| formula | symmetry | system | lab value | method | remark | result |
|---|---|---|---|---|---|---|
| Al₂CoRu | #225 | at a pressure of 10 GPa | - | PBEsol | - | unit cell dimension a 5.726 angstrom; D_calc 7.571 g/cc; average nearest-neighbor distance 2.479 angstrom; shortest Al nearest-neighbour distance 2.479 angstrom; longest Al bond length in the first coordination shell 2.479 angstrom; ΔV/V -4.400 % |
| Ga₇N₄P₃ | #160 | - | - | PBEsol | - | volume 14.8 A^3/atom |
| Cr₃Li₄NiO₈ | #166 | - | - | PBEsol | not the ground state | ΔHf -1.94 eV per atom |
| MoNb₃O₆ | #146 | under biaxial strain of +0.5% in the (0001) plane | - | CHGNet 0.3.0 (machine-learned potential) | - | volume 12.1 A^3/atom |
| CuFe | #187 | - | - | r2SCAN | - | volume 11.8 A^3/atom |
| SSeSn₂ | - | two-dimensional crystal, keeping the Ge₂SSe lattice | - | PBE | - | CBM depth below vacuum 3.51 eV |
| W (tungsten) | #229 | - | volume 15.85 Å³/atom (298 K, diffraction) | PBEsol | - | volume 15.7 A^3/atom |
| CoSiTi | #62 | -3% [010] uniaxial strain | - | PET-MAD-S 1.6 (machine-learned potential) | - | volume 12.7 A^3/atom |
| PbCl₂ (lead chloride) | #136 | - | PbCl2 (Pnma): volume 25.91 Å³/atom (diffraction) | r2SCAN | - | volume 33.6 A^3/atom |
| CoFeMnPt | #99 | under biaxial strain of -2.4% in the (100) plane | - | PBEsol | doubtful | volume 12.2 A^3/atom |
| Ba₆GeO₁₀Si | #121 | under biaxial strain of -0.5% in the (110) plane | - | PBEsol | - | volume 16.7 A^3/atom |
| CdGeO₇SiSn | #1 | under biaxial strain of -2% in the (001) plane | - | PBE | - | volume 12.7 A^3/atom |
| TaWN2 | P3m1 | -1.6% biaxial strain in the (0001) plane | - | PBEsol | - | electronic DOS in a window of about ±0.2 eV centered on the Fermi energy 0.629 states/eV per atom; energy relative to the unstrained structure 6.340 meV atom⁻¹; average of the two in-plane principal stresses (tension taken as positive) -5.306 GPa |
| HfMoN2 | P-3m1 | - | - | PBEsol | doubtful | electronic DOS in a window of about ±0.2 eV centered on the Fermi energy 0.406 states/eV per atom |
| akimotoite (magnesium metasilicate) | #148 | under biaxial strain of -1% in the (0001) plane | - | PBE | - | electron effective mass m* 0.39 m₀ |
| As₃Ga₈P₃Sb₂ | #6 | - | - | GFN1-xTB (tight binding) | - | volume 24.6 A^3/atom |
| B₂NP | #187 | - | - | r²SCAN+rVV10 | - | volume 12.4 A^3/atom |
| AsB₂Ga₂N₃ | #25 | - | - | r²SCAN+rVV10 | doubtful | direction-averaged hole mass mh (harmonic mean) 1.409 m₀ |
| MoRh3 | Pm-3m | on the lattice of NbRh3 | - | PBEsol | - | elastic modulus C44 181.3 GPa; νH 0.256; isotropic aggregate VP 6.308 km/s; transverse wave speed cT in a polycrystalline solid 3.613 km/s; elastic Debye temperature θD 493.3 K |
| F₄NaNiRb | #107 | keeping the KNaNiF₄ lattice | - | PBEsol | - | total magnetic moment per atom 0.29 μB per atom |
| Ge₃SiSn₄ | #156 | under biaxial strain of +3% in the (0001) plane | - | r2SCAN | doubtful | energy relative to the unstrained structure 19.42 meV atom⁻¹ |
| AlBN₃Sc | #156 | - | - | PET-OMAD-S (machine-learned potential) | - | wavenumber of the lowest-lying optical phonon at the Brillouin zone centre (negative if imaginary) 40.66 1/cm |
| IrCo2Pt | C2/m | +2% biaxial strain in the (001) plane, other dimensions held | - | PET-OMat-S (machine-learned potential) | - | energy relative to the unstrained structure 14.65 meV atom⁻¹; average of the two in-plane principal stresses (tension taken as positive) 8.538 GPa |
| S₃Se₅Sn₄ | #156 | - | - | PET-MAD-S 1.6+D3(BJ) (machine-learned potential) | - | wavenumber of the lowest-lying optical phonon at the Brillouin zone centre (negative if imaginary) 67.84 1/cm |